Simulation summary

LDA gives ZrAlB4 [Pmmm, No. 47] (+1% biaxial strain in the (001) plane) (remark: without LO-TO splitting) a highest optical phonon frequency at Γ of 958 1/cm. r2SCAN+rVV10 gives sphalerite-type cadmium telluride (-4.5% uniaxial strain along [111]) (remark: without LO-TO splitting) a highest optical phonon frequency at Γ of 145 1/cm. In the lab, unstrained CdTe (F-43m) shows a highest zone-centre phonon of 141 cm⁻¹ (Raman scattering). PET-MAD-S 1.6 (machine-learned potential) gives Si5Ge3 [P-43m, No. 215] (at 0.5 GPa) (remark: without LO-TO splitting) a highest optical phonon frequency at Γ of 470 1/cm. SevenNet-l3i5 (machine-learned potential) predicts that lutetium tantalate (LuTaO4) [Cmmm, No. 65] (remark: without LO-TO splitting) has a highest optical phonon frequency at Γ of 788 1/cm. MACE-MPA-0 (machine-learned potential) gives LuYSc2O6 [P4/mmm, No. 123] (remark: without LO-TO splitting) a highest optical phonon frequency at Γ of 827 1/cm. SevenNet-l3i5+D3(BJ) (machine-learned potential) predicts that KNbCl6 [F-43m] (+1.6% biaxial strain in the (001) plane) (remark: without LO-TO splitting) has a highest optical phonon frequency at Γ of 359 1/cm. PET-OMAD-S (machine-learned potential) gives In4Ga3Sb7 [R3m, No. 160] (R3m order with 29% unlike pairs) (remark: without LO-TO splitting) a highest optical phonon frequency at Γ of 207 1/cm. PET-MAD-S 1.6 (machine-learned potential) gives CsCl-type LiAg (remark: without LO-TO splitting) a highest optical phonon frequency at Γ of 319 1/cm. PET-OMat-S (machine-learned potential) predicts that rock-salt zinc telluride [Fm-3m, No. 225] (remark: without LO-TO splitting) has a highest optical phonon frequency at Γ of 42 1/cm. Measurements on ZnTe (zinc blende, F-43m) find a highest zone-centre phonon of 177 cm⁻¹ (single crystal, 300 K, off-resonance Raman). PET-OMat-S (machine-learned potential) gives WPt [P4/mmm, No. 123] (-1.5% uniaxial strain along [110]) (remark: without LO-TO splitting) a highest optical phonon frequency at Γ of 156 1/cm. MACE-MPA-0 (machine-learned potential) gives FeCoNi2 [F-43m, No. 216] (remark: without LO-TO splitting) a highest optical phonon frequency at Γ of 230 1/cm. PET-OMAD-S (machine-learned potential) gives YGaScN3 [Cm, No. 8] (remark: without LO-TO splitting) a highest optical phonon frequency at Γ of 647 1/cm. MACE-MPA-0 (machine-learned potential) gives a 2D sheet of germanium monosulfide (GeS) (remark: without LO-TO splitting) a highest optical phonon frequency at Γ of 303 1/cm. SevenNet-l3i5 (machine-learned potential) predicts that SrAl2SnO6 [R32, No. 155] (remark: without LO-TO splitting) has a highest optical phonon frequency at Γ of 780 1/cm. LDA predicts that Ir3Pd [Pm-3m, No. 221] (remark: without LO-TO splitting) has a highest optical phonon frequency at Γ of 218 1/cm. PET-MAD-S 1.6 (machine-learned potential) predicts that SrAg4CTe [R3m] (remark: without LO-TO splitting) has a highest optical phonon frequency at Γ of 400 1/cm. PBEsol predicts that Na2BiNbO6 [R3] (on the lattice of Na2TaNbO6) (remark: without LO-TO splitting) has a highest optical phonon frequency at Γ of 826 1/cm. MACE-MPA-0 (machine-learned potential) gives Al2PAs [R3m, No. 160] (remark: without LO-TO splitting) a highest optical phonon frequency at Γ of 396 1/cm. SevenNet-0 (machine-learned potential) gives Li6CdTl5 [P3m1, No. 156] (remark: without LO-TO splitting) a highest optical phonon frequency at Γ of 269 1/cm. PBEsol+D3(BJ) predicts that Mg3ZnO4 [Cmmm, No. 65] (-3% biaxial strain in the (001) plane) (remark: without LO-TO splitting) has a highest optical phonon frequency at Γ of 610 1/cm. PBEsol predicts that In3Ga2P3As2 [R3m] (at 2 GPa) (remark: without LO-TO splitting) has a highest optical phonon frequency at Γ of 346 1/cm. r2SCAN gives Al2PBi [R-3m, No. 166] (remark: without LO-TO splitting) a highest optical phonon frequency at Γ of 294 1/cm. MACE-MPA-0 (machine-learned potential) gives NaLaPb2O6 [I-42m, No. 121] (remark: without LO-TO splitting) a highest optical phonon frequency at Γ of 635 1/cm. GFN1-xTB (tight binding) predicts that hcp palladium (remark: without LO-TO splitting) has a highest optical phonon frequency at Γ of 182 1/cm.